Calculated properties

| Crystal | Space group | System | measured | Functional | Remark | Result |
|---|---|---|---|---|---|---|
| Mg$_{2}$CaHgO$_{4}$ | R3m | pressurized to 10 GPa | - | PBE+D3(BJ) | - | volume per atom 11.0 A^3/atom |
| ScInN2 | P-3m1 | - | - | r²SCAN | doubtful: it includes the strain energy of another functional's geometry | heat of formation -1.07 eV/atom |
| Cr3ZnN | Pm-3m | - | - | r²SCAN | doubtful: a missing or small moment may come from starting with too little spin, or none | electronic density of states near the Fermi level (within about 0.4 eV) 0.960 states/eV per atom |
| wurtzite cadmium(II) telluride | - | under biaxial strain of -2% in the (0001) plane | unstrained CdTe (F-43m): volume = 34.01 Å³/atom (diffraction) | Stillinger-Weber (force field) | - | volume per atom 33.5 A^3/atom |
| Cu2Fe4V6O17 | Cm | - | - | PBE+U | - | volume per atom 14.6 A^3/atom |
| BaAu5 | P6/mmm | - | a = 5.69, c = 4.542 Å (diffraction) | DFT-LDA | - | lattice constant a 5.676 Å; c-axis lattice parameter 4.467 Å; calculated density 14.95 g/cm^3; ⟨d$_{NN}$⟩ 2.854 Å |
| Ba$_{2}$TiSnO$_{6}$ | Fm$\bar{3}$m | cell parameters taken from Ba$_{2}$ZrSnO$_{6}$ | - | GGA-PBE | - | softest optical mode frequency at q = 0 (negative if unstable) 100.7 cm⁻¹; mean electronic dielectric constant ε$_{∞}$ 5.598; directionally averaged long-wavelength refractive index 2.366; optical anisotropy Δn (n$_{e}$ − n$_{o}$) 0.000 |
| K$_{2}$Ge$_{2}$Cr$_{2}$O$_{7}$ | P1 | - | - | r²SCAN | - | magnetization M 0.00 μ_B/atom |
| Tm$_{2}$Co$_{14}$Al$_{3}$ | R$\bar{3}$m | - | - | GGA-PBE | - | volume per atom 12.8 A^3/atom |
| BeZn3Te4 | Cc | - | - | GGA-PBE | - | volume per atom 27.5 A^3/atom |
| Cd$_{3}$Hg$_{3}$Be$_{5}$ZnS$_{12}$ | P31m | ε$_{biax}$ = -4.5% in the (0001) plane, all other strains zero | - | GLLB-SC | - | electron effective mass m* 0.23 m₀ |
| WMoS$_{3}$Se | - | atomically thin sheet, uniaxial strain of +0.8% in the sheet plane, transverse to the shortest primitive vector | - | DFT-LDA | - | electron effective mass m* 0.39 m₀ |